rhombohedral Ba$_2$Ni$_2$O$_5$ (R-3m)
functional: HSE06
heat of formation: -1.8 eV per atom

monoclinic Cu$_2$Mg$_3$O$_5$ (C2/m), double counting: following, bands: pbesol, kelvin: 600
functional: PBEsol+DMFT at 600 K, paramagnetic
largest long-lived local moment along one axis in paramagnetic DMFT: 0.88 Bohr magnetons
maximum DMFT instantaneous local moment √⟨m_z²⟩: 0.95 Bohr magnetons

rhombohedral Bi$_2$IrVTe$_6$ (R-3m)
functional: r2SCAN+rVV10
remark: the magnetic order is undecided
total magnetic moment per atom: 0.3 Bohr magnetons per atom

rhombohedral Li$_2$PO$_3$F (R-3)
functional: r²SCAN
shear modulus G: 21 GPa
Young's modulus (Y): 55 GPa

Ba3RuO5 (Pnnm), no spin
functional: r²SCAN
heat of formation: -2.4 eV per atom

NaCa5Ni4O12 (C2)
functional: r2SCAN+U
atomic volume: 11 Å3/atom

tetragonal La$_2$Fe$_3$Sn$_5$ (I-42m)
functional: r²SCAN
ρ: 7.62 g/cm3
energy above the lowest-energy combination of other phases: 258 meV/atom
cohesive energy E$_c$: 4.01 eV per atom
electronic DOS g(E$_F$): 0.41 per eV per atom

hexagonal Ga$_2$TeS (P6$_3$mc)
functional: G0W0 with spin-orbit coupling
theoretical band gap E$_g$: 1.4 eV

triclinic Nb$_2$Cu$_2$B (P-1)
functional: r²SCAN
atomic volume: 13 Å3/atom

triclinic Cu$_3$O$_2$(O$_2$) (P-1)
functional: r2SCAN+U
atomic volume: 10 Å3/atom

cubic Tl$_2$SnCl$_6$ (Fm-3m)
functional: r²SCAN
shear modulus G: 9 GPa
Young's modulus (Y): 23 GPa

hexagonal Ta$_2$MoFe$_6$ (P6$_3$/mmc)
functional: r²SCAN
total magnetic moment per atom: 1.6 Bohr magnetons per atom

tetragonal VSbO$_4$ (I4$_1$md)
functional: r2SCAN+U
stabilization energy of the best altermagnetic state over the best non-altermagnetic state: -27.5 meV per magnetic atom

Nb2V5Cu3 (P2/m)
functional: r²SCAN
atomic volume: 14 Å3/atom

Mn3Co4Ga5 (P2/m)
functional: LDA, by the generalised Bloch theorem
E(lowest collinear) − E(spin spiral) via the generalized Bloch theorem: 0.0 meV per magnetic atom

C14 ScFe2 (P63/mmc)
functional: r²SCAN
total magnetic moment per atom: 1.1 Bohr magnetons per atom
lab value: net moment 0.773 μB/atom (at 4 K, from magnetisation isotherms, on a powder)

triclinic Ag$_2$Fe$_2$ZrO$_5$ (P-1)
functional: r2SCAN+U
heat of formation: -1.9 eV per atom

monoclinic Y$_4$MnFe$_3$O$_{12}$ (Pc)
functional: r²SCAN
shear modulus G: 84 GPa
Young's modulus (Y): 219 GPa

orthorhombic La$_3$NbS$_5$ (Pnma)
functional: r2SCAN+rVV10
atomic volume: 22 Å3/atom

tetragonal Ca$_2$La$_4$Ni$_3$N$_6$ (I4mm)
functional: r²SCAN
site magnetic moment (max.): 0.66 Bohr magnetons
saturation magnetisation μ_0M_s: 0.00 T
absolute value of the spin polarization at E$_F$: 0.00 %
FM stabilisation energy against the most favourable competing order: -14 meV per magnetic atom

hexagonal YSc$_4$N$_5$ (P6$_3$/mmc)
functional: r²SCAN
ρ: 3.96 g/cm3
energy above the lowest-energy combination of other phases: 161 meV/atom
cohesive energy E$_c$: 6.39 eV per atom

tetragonal LiCd$_2$AlTe$_4$ (I-4), (110)-oriented surface
functional: r²SCAN
E$_{surf}$: 0.4 J/m²

monoclinic NiSn$_2$O$_5$ (P2$_1$/c)
functional: r2SCAN+U+rVV10
theoretical direct band gap: 1.54 eV

tetragonal HfNbNi$_2$ (P4/nmm)
functional: r²SCAN
ρ: 10.82 g/cm3
energy above the lowest-energy combination of other phases: 99 meV/atom
cohesive energy E$_c$: 5.80 eV per atom
electronic DOS g(E$_F$): 0.89 per eV per atom